Computed values

[GGA-PBE] YInAlN3 (P-3m1), P-3m1-type order, 33% pairs of dissimilar atoms: bulk modulus B_0 = 176 GPa
[LDA] ordered Si0.5Sn0.5 (P-6m2): bulk modulus B_0 = 64 GPa
[GGA-PBEsol] TiCo (Pm-3m), using the TiOs cell parameters: bulk modulus B_0 = 103 GPa [experiment: unstrained TiCo (Pm-3m): bulk modulus 154 GPa]
[WC] Li2Pt (P6/mmm): bulk modulus B_0 = 75 GPa